DFT results

According to PET-OMAD-S (machine-learned potential), Hf2TiC3 (space group No. 139) has an elastic modulus C44 of 138.3 GPa, a ν_H of 0.211, a longitudinal acoustic velocity (polycrystalline average) of 6.543 km s⁻¹, a transverse elastic wave velocity in the polycrystal of 3.958 km s⁻¹ and an elastic Debye temperature θ_D of 576.2 K. According to DFT (LDA), PtAg3 (space group No. 221) (remark: without LO-TO splitting) has an ω_max(Γ) of 196 cm-1. At the DFT-HSE06 level, TiNi2As2 (space group No. 164) shows an E_form of -0.6 eV per atom. According to DFT-r2SCAN, Ca2CrN2 (space group No. 12) has an average Cr-site bond length (3 nearest neighbors) of 1.828 Å. At the DFT-HSE06 level, caesium lead triiodide (CsPbI3) (space group No. 63) shows an average volume per atom of 48 Å³ per atom. In the lab, CsPbI3 (Pnma) shows a volume of 44.51 Å³/atom (295 K, diffraction). At the DFT-PBEsol level, LaAgCuIn3 (space group P-6m2) shows an average volume per atom of 22 Å³ per atom. At the DFT-HSE06 level, Cu2Al3 (space group No. 164) (+3.6% shear deformation between [11-20] and [0001]) shows an electronic DOS in a window of about ±0.2 eV centered on the Fermi energy of 0.218 states/eV per atom, a ΔE vs. the undeformed cell of 3.506 meV/atom and a shear stress of 1.846 GPa. At the HISS level, NiTeSe (space group No. 156) (cell parameters taken from PdTeSe) shows a computed bandgap energy of 0.0 eV. According to DFT-HSE06, LaAlGe (space group I41md) has an average volume per atom of 23 Å³ per atom. In experiments on LaAlGe (I41md), the volume is 23.23 Å³/atom (diffraction). At the DFT-HSE06 level, ThSi2-type yttrium disilicide (+3% strain along [100], no Poisson relaxation) shows a wavenumber of the lowest-lying optical phonon at the Brillouin zone centre (negative if imaginary) of 98.10 cm-1. At the PET-OMat-S (machine-learned potential) level, ordered InAs0.25Sb0.75 (space group No. 25) (ε_biax = +2% in the (001) plane) shows an average volume per atom of 35 Å³ per atom. According to DFT-HSE06, rock-salt zirconium(IV) carbide (ε_biax = -3% in the (110) plane) has a computed bandgap energy of 0.0 eV. At the PET-OMAD-S (machine-learned potential) level, Al2B3N5 (space group No. 44) shows an E_form of -1.2 eV per atom. According to PET-OMAD-S (machine-learned potential), Sc3InAl2N6 (space group P3m1) has a G_H of 140.5 GPa, an E_Hill of 345.7 GPa, an elastic modulus C11 of 421.0 GPa, an elastic modulus C12 of 125.5 GPa, an elastic modulus C13 of 93.62 GPa and an elastic modulus C33 of 457.2 GPa. At the DFT-PBEsol level, SrSbPO6 (space group P312) (remark: without LO-TO splitting) shows an ω_max(Γ) of 740 cm-1. According to WC, Mg2NiGa3 (space group No. 25) (cell parameters taken from Mg2PdGa3) has an electronic DOS in a window of about ±0.2 eV centered on the Fermi energy of 0.371 states/eV per atom. At the PET-MAD-S 1.6 (machine-learned potential) level, GaAl4N2As3 (space group No. 160) (ε_biax = -0.75% in the (0001) plane) shows a ΔE vs. the undeformed cell of 1.064 meV/atom and a ⟨σ_∥⟩ (tension positive) of -1.333 GPa. At the MACE-MPA-0 (machine-learned potential) level, ordered Cs0.25Rb0.25K0.5CdAs (space group No. 12) ([001] axis strained uniaxially by +2.4%) (remark: without LO-TO splitting) shows an ω_max(Γ) of 184 cm-1. At the DFT-HSE06 level, Y2AgAuTe (space group No. 38) shows an average volume per atom of 27 Å³ per atom. At the DFT (LDA) level, RbTcF6 (space group Fm-3m) (+3% biaxial strain in the (110) plane) shows a ΔE vs. the undeformed cell of 2.776 meV/atom and a ⟨σ_∥⟩ (tension positive) of 0.595 GPa. At the DFT-HSE06 level, Mn4Zn3GaSi4 (space group No. 38) shows an electronic DOS in a window of about ±0.4 eV centered on the Fermi energy of 0.277 states/eV per atom, a spin polarization around the Fermi energy of -20.40 % and a maximum local spin moment of 3.850 Bohr magnetons. At the DFT-HSE06 level, In4AlGaP4Sb2 (space group No. 1) shows a computed min. direct gap of 0.824 eV. According to DFT-HSE06, Rb2ThAu2Se4 (space group C2/m) has a computed min. direct gap of 1.627 eV. According to DFT-PBEsol, ordered Ta0.75Nb0.25AsP (space group No. 1) has an average volume per atom of 17 Å³ per atom.